Calculations on O$_{6}$RbTeV (#76) with r2SCAN yield a volume of 14.0 Å³ per atom. With PBEsol, we obtain for AgBr$_{6}$Rb$_{2}$Rh (#164) a volume of 31.2 Å³ per atom. With r2SCAN, we obtain for lithium metaborate (#29) a volume of 8.8 Å³ per atom. In the lab, LiBO2 (P21/c) shows a volume of 9.26 Å³/atom (diffraction). Calculations on LaCoSn2 (Cmcm) with r2SCAN yield a volume of 23.9 Å³ per atom. Calculations on N$_{2}$NaNb (#166) with HSE06 yield a volume of 11.8 Å³ per atom. With r2SCAN, we obtain for CdGa$_{2}$Pt$_{3}$ (#160) a volume of 16.8 Å³ per atom. Calculations on Ir$_{2}$LiSb (#225) with r2SCAN yield a volume of 14.6 Å³ per atom. Calculations on ClGeSbTe$_{2}$ (#160) with r2SCAN+rVV10 yield a volume of 30.0 Å³ per atom. With rev-vdW-DF2, we obtain for sodium tellurite (#14) a volume of 14.4 Å³ per atom. In the lab, Na2TeO3 (P21/c) shows a volume of 14.67 Å³/atom (diffraction). With r2SCAN, we obtain for chalcopyrite magnesium silicon phosphide a volume of 20.9 Å³ per atom. As measured, MgSiP2 (I-42d) has a volume of 20.65 Å³/atom (diffraction). With rev-vdW-DF2, we obtain for LaSbSe (#129) a volume of 27.9 Å³ per atom. With r2SCAN+rVV10, we obtain for GaInMgTe$_{4}$ (#82) a volume of 33.3 Å³ per atom. Calculations on N$_{2}$S$_{3}$Y$_{4}$ (#12) with r2SCAN+rVV10 yield a volume of 21.0 Å³ per atom. With r2SCAN, we obtain for Nb2Zn3Ga3 (R-3m) a volume of 15.1 Å³ per atom. With r2SCAN+rVV10, we obtain for BaPb$_{2}$S$_{3}$ (#44) a volume of 28.7 Å³ per atom. With r2SCAN, we obtain for CaMg2GaN3 (Cm) a volume of 13.5 Å³ per atom. With r2SCAN, we obtain for DyOSbSe$_{2}$ (#31) a volume of 22.9 Å³ per atom. With r2SCAN, we obtain for ScAlN2 (R-3m) a volume of 11.4 Å³ per atom. Calculations on Ti2MoRh (Fm-3m) with r2SCAN yield a volume of 15.0 Å³ per atom. Calculations on β-molybdenum diboride (#166) with r2SCAN yield a volume of 9.2 Å³ per atom. Experimentally, MoB2 (P6/mmm) has a volume of 8.36 Å³/atom (diffraction). With r2SCAN, we obtain for Ca$_{3}$Cd$_{4}$Rh$_{2}$ (#189) a volume of 22.7 Å³ per atom. With r2SCAN, we obtain for GeLiPt (#194) a volume of 14.8 Å³ per atom. With r2SCAN, we obtain for lead zirconate (#167) a volume of 14.2 Å³ per atom. In experiments on PbZrO3 (Pbam), the volume is 14.25 Å³/atom (300 K, diffraction). Calculations on O$_{7}$Si$_{2}$Tl$_{2}$ (#12) with r2SCAN yield a volume of 12.8 Å³ per atom.